| crystal | space group | case | method | calculated band gap Eg [eV] | measured |
|---|---|---|---|---|---|
| orthorhombic ScNiO3 | Pnma | ferromagnetic (110) planes stacked antiferromagnetically | DFT (r2SCAN) | 0.55 | - |
| cubic BaZrO3 | - | under biaxial strain of -3% in the (110) plane | vdW-DF-C09 | 2.94 | unstrained BaZrO3 (cubic perovskite, Pm-3m): band gap 5.3 eV |
| NaSbS2 | C2/c | - | DFT (LDA) | 0.00 | band gap 1.73 eV (monoclinic, powder, 300 K, UV-Vis diffuse reflectance) |
| orthorhombic BaTi2O5 | Pnma | under biaxial strain of -0.75% in the (100) plane | evGW@r2SCAN | 5.58 | unstrained BaTi2O5 (C2): band gap 3.4 eV (single crystal, optical absorption edge) |
| monoclinic K2CO3 | P21/m | - | DFT (LDA) | 3.31 | - |
| trigonal Cs6OS2 | P-3m1 | at p = 0.5 GPa | hybrid DFT (HSE06) | 3.12 | - |
| BaLa2PbO6 | R-3 | - | TASK | 3.27 | - |
| tetragonal Ni7CuN2 | P4/mmm | - | hybrid DFT (HSE06) | 0.00 | - |
| monoclinic Li2AgTaSeS3 | Cc | - | TM | 0.87 | - |
| Mg2Zn3S5 | Imm2 | - | evGW0@PBEsol | 3.95 | - |
| tetragonal C5H12S4 | I-4 | - | hybrid DFT (HSE06) | 5.58 | - |
| monoclinic Ag4CaBi2 | C2/m | - | hybrid DFT (HSE06) | 0.00 | - |
| orthorhombic Ca3Zn3Cd | Imm2 | - | DFT-PBEsol | 0.00 | - |
| trigonal WSnS2Se2 | P-3m1 | - | hybrid DFT (HSE06) | 0.00 | - |
| orthorhombic CrMoAs2 | Pmc21 | at p = 8 GPa | HSE12s | 0.00 | - |
| HgZn5Se2Te4 | P3m1 | - | DFT (r2SCAN) | 0.34 | - |